With r2SCAN, we obtain for Al2ScCNO (R-3m, No. 166) (+3% axial strain in the [11-20] direction) a cell volume per atom of 11.3 Å3/atom.
Calculations on Ga6InP7 (R3m, No. 160) (under 6 GPa pressure) with r2SCAN yield a cell volume per atom of 19.7 Å3/atom.
Calculations on In2GaZnAu4Ba2 (C222, No. 21) with r2SCAN yield a cell volume per atom of 24.7 Å3/atom.
With PBEsol, we obtain for PdCs2H2 (I4/mmm, No. 139) a cell volume per atom of 25.3 Å3/atom.
With AM05, we obtain for monocalcium aluminate (CaAl2O4) (P2_1/m, No. 11) a cell volume per atom of 10.4 Å3/atom. Experiment gives CaAl2O4 (P21/c) a volume of 12.76 Å³/atom (diffraction).
Calculations on Pt2Mn (Immm, No. 71) with PBEsol (remark: not the ground state) yield a cell volume per atom of 14.3 Å3/atom.
Calculations on PtMo3S7Te (P3m1, No. 156) with LDA yield a cell volume per atom of 18.1 Å3/atom.
With r2SCAN+D3(BJ), we obtain for Si2CGe (P6_3mc, No. 186) a cell volume per atom of 15.0 Å3/atom.
With PET-OMAD-S (machine-learned potential), we obtain for HgSbP (P3m1) a cell volume per atom of 23.2 Å3/atom.
Calculations on TiWTa2 (F-43m, No. 216) with TPSS yield a cell volume per atom of 16.9 Å3/atom.
Calculations on SrCd2P2 (P-3m1) with PET-MAD-S 1.6+D3(BJ) (machine-learned potential) yield a cell volume per atom of 23.5 Å3/atom.
With PET-MAD-S 1.6 (machine-learned potential), we obtain for Cu2P (Fm-3m, No. 225) a cell volume per atom of 13.5 Å3/atom.
Calculations on InCuAgY (F-43m, No. 216) with LDA yield a cell volume per atom of 18.4 Å3/atom.
Calculations on Cd5ZnNi4Pd2 (I4/mmm, No. 139) (under 4.5 GPa pressure) with PBEsol yield a cell volume per atom of 14.2 Å3/atom.
With MACE-MPA-0+D3(BJ) (machine-learned potential), we obtain for Sb4Se4TeS (P2/m, No. 10) ((001) biaxial strain, ε = -1.5%) a cell volume per atom of 26.3 Å3/atom.
Calculations on ZnFr4P2 (R-3m, No. 166) with r2SCAN yield a cell volume per atom of 45.4 Å3/atom.
With HSE06, we obtain for CsCl-type InPd a cell volume per atom of 17.5 Å3/atom.
With HSE06, we obtain for Ga5PdSc3 (P-62m, No. 189) a cell volume per atom of 17.5 Å3/atom.
Calculations on InCa3O (Pm-3m, No. 221) with BEEF-vdW yield a cell volume per atom of 23.9 Å3/atom.
With r2SCAN+rVV10+SOC, we obtain for InAuY (P-62m, No. 189) a cell volume per atom of 22.4 Å3/atom. Measurements on it find a volume of 22.24 Å³/atom (diffraction).
Calculations on AlCa2N4 (I4/mmm, No. 139) with PBEsol yield a cell volume per atom of 12.3 Å3/atom.
Calculations on PdNi3V8 (C2/m, No. 12) with PBEsol yield a cell volume per atom of 12.3 Å3/atom.
Calculations on Pb3P4 (P-43m) with PBEsol yield a cell volume per atom of 25.6 Å3/atom.
Calculations on GaIn3Sb4 (Amm2, No. 38) with PBEsol yield a cell volume per atom of 33.1 Å3/atom.
Calculations on In5P4Sb (Imm2, No. 44) ((100) biaxial strain, ε = -2.4%) with PBEsol yield a cell volume per atom of 26.2 Å3/atom.
Calculations on Cd4Mg2SeTe5 (P3m1, No. 156) with PET-MAD-S 1.6 (machine-learned potential) yield a cell volume per atom of 33.6 Å3/atom.
With LDA+SOC, we obtain for zinc telluride (ZnTe) (P6_3/mmc, No. 194) a cell volume per atom of 22.3 Å3/atom. Experimentally, ZnTe (F-43m) has a volume of 28.22 Å³/atom (diffraction).
With LDA, we obtain for wulfenite (lead molybdate) (I4_1/a, No. 88) a cell volume per atom of 14.1 Å3/atom. In the lab, PbMoO4 (I41/a) shows a volume of 14.90 Å³/atom (diffraction).
Calculations on Ta2PdSi2 (Immm) with HISS yield a cell volume per atom of 14.8 Å3/atom.
Calculations on molybdenum monocarbide (MoC) (Cmcm, No. 63) (under 12 GPa pressure) with vdW-DF2 yield a cell volume per atom of 11.4 Å3/atom.
Calculations on SnGeSi4 (P3m1) (-1.6% uniaxial strain along [0001]) with r2SCAN yield a cell volume per atom of 22.5 Å3/atom.
With MACE-MPA-0 (machine-learned potential), we obtain for Al6Ni3CoTi2 (I4mm, No. 107) a cell volume per atom of 13.3 Å3/atom.